Calculated properties

Crystal	Symmetry	Case	Theory	Remark	Volume [Å³/atom]	measured
ordered PbSe0.5Te0.5	R-3m	+3% isotropic strain within the (0001) plane	DFT (PBEsol)	-	31.6	-
MnP-type palladium monosilicide	Pnma	[001] axis strained uniaxially by -2.4%	DFT (PBEsol)	-	14.5	unstrained PdSi (Pnma): volume = 14.65 Å³/atom (diffraction)
Hf3Sn	P63/mmc	-	hybrid DFT (HSE06)	-	21.6	-
SrSbBiO6	P312	-	AM05	-	15.5	-
ordered Mg0.2Cd0.2Zn0.6Se	R3m	-	r2SCAN+D3(BJ)	-	24.2	-
BaPb3S4	Cmmm	-	PET-MAD-S 1.6 (machine-learned potential)	-	28.3	-
silicon dioxide (SiO2)	P1	-	hybrid DFT (HSE06)	-	17.1	volume = 14.74 Å³/atom (diffraction)
ZnN6	P21/c	+2% isotropic strain within the (001) plane	r2SCAN+D3(BJ)	-	13.7	-
ordered Mo0.75W0.25N	P-6m2	-	PET-OMat-S (machine-learned potential)	-	10.2	-
6H-carborundum	-	-	DFT (PBEsol)	-	10.3	volume = 10.36 Å³/atom (6-layer polytype, diffraction)
InBrI2	P-1	-	rVV10	-	41.3	-
BaLaNO	Cm	-	DFT (PBEsol)	doubtful: it relaxed to a cell whose proportions differ from the given one's by over 8%	19.4	-
ordered Mg0.4Cd0.2Zn0.4Te	I-4m2	-	DFT (r2SCAN)	-	31.9	-
SrRuRhSi2	I-4m2	-	PET-OMat-S (machine-learned potential)	-	18.3	-
RhCu2Al3	P4/mmm	-	DFT (LDA)	-	12.7	-
RbMgH3	R-3m	-	PET-OMAD-S+D3(BJ) (machine-learned potential)	-	13.9	-
WTiV2C4	Pmm2	-	DFT (PBEsol)	-	9.7	-
ordered Cd0.4Zn0.6O	Cm	[100] axis strained uniaxially by -2.4%	DFT (PBEsol)	-	13.2	-
Hf2AlC	C2/m	-	DFT (r2SCAN)	-	16.5	-
Zr4Co4ZnAg	C2/m	-	PET-OMat-S (machine-learned potential)	-	16.2	-
FeNi4	Immm	+3% isotropic strain within the (100) plane	PET-OMat-S (machine-learned potential)	-	11.4	-
Ba2CuAgCd2S5	Cm	-	r2SCANh+SOC	-	23.8	-
HfZrPtS6	P3m1	+1.5% isotropic strain within the (0001) plane	r2SCAN+D3(BJ)	-	21.6	-
CaGe4O9	C2	-	vdW-DF3-opt1	-	12.1	-